DFT results

## SnHgK2I6 (P4/mmm, No. 123)
MACE-MPA-0 (machine-learned potential) results
lowest zone-center optical phonon frequency (negative if imaginary): -39.45 1/cm

## Ni4CaSi (P6/mmm, No. 191)
DFT (PBE) results
volume per atom: 13.9 A^3/atom

## Cd4S3Se (Amm2), -1.5% uniaxial strain along [010]
AM05 results
strain-induced change in total energy: 0.873 meV atom⁻¹
uniaxial stress σ (positive in tension): -0.736 GPa

## TiMoS4 (P-6m2)
optB88-vdW results
remark: doubtful
average DOS within approximately ±0.2 eV of the Fermi level: 0.178 states/eV per atom

## ZnMgO2 (R-3m, No. 166), (0001)-plane biaxial strain: +0.8%
HSE06@PBE results
calculated smallest valence-to-conduction band gap at the same k-point: 4.782 eV
observed: ZnMgO2 (alloy, P63mc): band gap = 4.5 eV (film)

## SnCo3Ti3Si2 (P-62m, No. 189)
optB86b-vdW results
formation enthalpy: -0.62 eV per atom

## ScTaO4 (P-1)
DFT (PBEsol) results
remark: without LO-TO splitting
highest-frequency Γ mode without LO–TO splitting: 790 1/cm

## GaInS3 (R3c, No. 161), (0001)-plane biaxial strain: +1.6%
PET-OMAD-S (machine-learned potential) results
strain-induced change in total energy: 5.257 meV atom⁻¹
mean biaxial stress (tension positive): 2.588 GPa

## In2GaSbAs2 (P3m1)
PET-OMAD-S (machine-learned potential) results
formation enthalpy: -0.18 eV per atom

## TiHfO4 (Cm, No. 8), uniaxial strain ∥ [010]: -1%
PET-OMat-S (machine-learned potential) results
volume per atom: 13.5 A^3/atom

## RhNiCl6 (C2, No. 5)
PBE+D3(BJ) results
average distance from the Rh site to its 6 nearest neighbors: 2.330 Å

## Al4NPAs2 (Pmm2, No. 25)
PBE+D3(BJ) results
calculated density: 3.153 g cm⁻³
avg. NN distance r_NN: 2.123 Å
lattice parameter a: 3.717 Å
b-axis length: 6.212 Å
unit-cell parameter c: 6.904 Å
average distance from the Al site to the atoms in its nearest-neighbour shell: 2.136 Å

## NiPt2Co (P3m1, No. 156), (0001)-plane biaxial strain: -1.5%
EAM (force field) results
volume per atom: 12.8 A^3/atom

## TaNb2VC4 (R3m, No. 160), uniaxial strain ∥ [0001]: +1.5%
MACE-MPA-0 (machine-learned potential) results
strain-induced change in total energy: 2.838 meV atom⁻¹
uniaxial stress σ (positive in tension): 5.611 GPa

## Mo2W2S5Te3 (Cm, No. 8), (010)-plane biaxial strain: +1.5%
PBE+D3(BJ) results
lattice parameter a: 16.10 Å
b-axis length: 3.273 Å
unit-cell parameter c: 11.41 Å
calculated density: 7.144 g cm⁻³
avg. NN distance r_NN: 2.486 Å
shortest Mo–neighbor distance in the first coordination shell: 2.404 Å

## PbRuBa2O6 (P4/mmm, No. 123)
DFT (PBEsol) results
calculated density: 7.771 g cm⁻³
avg. NN distance r_NN: 2.188 Å
lattice parameter a: 4.158 Å
unit-cell parameter c: 8.389 Å
average distance from the Pb site to its 6 nearest neighbors: 2.146 Å

## ZnCd2CuO4 (P3m1, No. 156)
PW91 results
average DOS within approximately ±0.2 eV of the Fermi level: 0.473 states/eV per atom

## L10 FeNi, pressure: 6 GPa
DFT (PBEsol) results
average DOS within approximately ±0.2 eV of the Fermi level: 0.625 states/eV per atom
⟨v_F⟩: 4.473 10⁵ m/s
DOS spin polarization near E_F: -22.08 %
largest single-site spin moment (m_max): 2.446 μ_B
observed: FeNi (alloy, Fm-3m) at ambient pressure: ordered moment = 2.6 μB (for Fe, neutron diffuse scattering)

## SnSiO4 (Pc, No. 7)
TPSS results
volume per atom: 16.2 A^3/atom

## AlInGa6Sb8 (F-43m)
PET-MAD-S 1.6 (machine-learned potential) results
volume per atom: 29.7 A^3/atom

## CdMg3Sn2O8 (Imm2)
PET-OMat-S (machine-learned potential) results
volume per atom: 12.6 A^3/atom

## Pb2HfTiO6 (P4mm)
mBJ results
remark: doubtful
average electron effective mass: 1.12 m_0

## TaP (P-62m)
DFT (PBE) results
average DOS within approximately ±0.2 eV of the Fermi level: 0.345 states/eV per atom

## Cu2SbBi (P-6m2, No. 187)
PET-OMat-S (machine-learned potential) results
c44: 25.95 GPa
ν_VRH: 0.365
isotropic aggregate V_P: 3.319 km/s
transverse wave speed c_T in a polycrystalline solid: 1.530 km/s
elastic Debye temperature θ_D: 186.7 K

## Ru5Ta4Ti (P4/mmm, No. 123)
r2SCAN meta-GGA results
volume per atom: 15.5 A^3/atom

## Nb2O5 (P2/m, No. 10), uniaxial strain ∥ [010]: -1%
HSE06@PBE results
calculated E_g: 3.64 eV
observed: unstrained Nb2O5 (monoclinic, P2/m): band gap = 3.1 eV (powder, diffuse reflectance spectroscopy)

## TiLaGe (P4/nmm, No. 129)
DFT (PBE) results
formation enthalpy: -0.60 eV per atom

## antiperovskite InSc3N
DFT-LDA results
average DOS within approximately ±0.2 eV of the Fermi level: 0.437 states/eV per atom
shear modulus (VRH average): 94.52 GPa
Hill-averaged Young's modulus: 226.2 GPa
c11: 255.2 GPa
c12: 58.83 GPa
c44: 92.15 GPa

## TlNi2La2 (Pbam, No. 55)
DFT (PBE) results
magnetization M: 0.00 Bohr magnetons per atom

## ZnHgS2 (P3m1, No. 156), uniaxial strain ∥ [0001]: -1.6%
PET-MAD-S 1.6 (machine-learned potential) results
volume per atom: 22.5 A^3/atom

## Pb2CO3Br2 (P4/mbm), at 7.5 GPa
WC results
average electron effective mass: 0.52 m_0

## CsCl-type CsI (Pm-3m)
r2SCAN meta-GGA results
average electron effective mass: 0.30 m_0
observed: electron mass = 0.42 m_e (CsCl type, band mass, not polaron mass)